{"formula": "marcasite-type RuSb2", "sg": "Pnnm", "xc": "SCAN+rVV10", "volume [Å³ per atom]": 21.1, "measured": "volume = 21.05 Å³/atom (diffraction)"}
{"formula": "MoS4V", "sg": "Pm", "case": "constrained to the ZrMoS4 lattice", "xc": "HSE06+D3(BJ)", "lowest optical phonon at the zone centre (negative if imaginary) [cm⁻¹]": 153.2}
{"formula": "Cd2HgS4Zn", "sg": "R3m", "case": "under uniaxial strain of +3% in the [1-100] direction", "xc": "DFT-PBEsol", "calculated band gap [eV]": 0.45}
{"formula": "Mg3PCl3", "sg": "Pm", "xc": "DFT-r2SCAN", "remark": "without LO-TO splitting", "top optical phonon [cm⁻¹]": 439}
{"formula": "C5MoSi2W2", "sg": "P3m1", "xc": "SevenNet-l3i5 (machine-learned potential)", "volume [Å³ per atom]": 11.7}
{"formula": "Nb3S7SeSn", "sg": "P3m1", "xc": "DFT (LDA)", "energy of formation [eV per atom]": -0.89}
{"formula": "CoHfNiSi3", "sg": "R3m", "xc": "r2SCAN+rVV10", "density of states within about 0.2 eV of the Fermi level [states/eV per atom]": 0.313}
{"formula": "Pb7Se4Te3", "sg": "R3m", "xc": "HISS", "calculated band gap [eV]": 1.00}
{"formula": "Rb4Pd2Se3S", "sg": "Cm", "xc": "r2SCAN+D3(BJ)", "remark": "doubtful: it includes the strain energy of another functional's geometry", "energy of formation [eV per atom]": -1.07}
{"formula": "Cu6MoTi2", "sg": "P6/mmm", "xc": "LDA (VWN)", "density of states within about 0.2 eV of the Fermi level [states/eV per atom]": 0.426}
{"formula": "CdHgSeTe", "sg": "Pm", "xc": "MACE-MPA-0 (machine-learned potential)", "energy of formation [eV per atom]": -0.37}
{"formula": "Br3I2NaTl4", "sg": "C2/m", "xc": "PET-MAD-S 1.6 (machine-learned potential)", "energy of formation [eV per atom]": -1.13}
{"formula": "ScCo2Cd", "sg": "C2/m", "xc": "DFT-PBEsol", "volume [Å³ per atom]": 14.2}
{"formula": "boron monoselenide (BSe)", "sg": "R-3m", "case": "(0001)-plane biaxial strain: +1%", "xc": "rev-vdW-DF2", "calculated smallest direct gap [eV]": 2.852}
{"formula": "Br2ClRb3", "sg": "P-3m1", "xc": "MACE-MPA-0 (machine-learned potential)", "elastic constant C44 [GPa]": 9.37, "Poisson's ratio (Hill average)": 0.273, "longitudinal speed of sound in a polycrystal [km/s]": 2.640, "transverse speed of sound in a polycrystal [km/s]": 1.474, "elastic Debye temperature [K]": 142.0}
{"formula": "Cu3Ni", "sg": "Pm-3m", "case": "constrained to the NiPt3 lattice", "xc": "MACE-MPA-0 (machine-learned potential)", "remark": "without LO-TO splitting", "top optical phonon [cm⁻¹]": 131}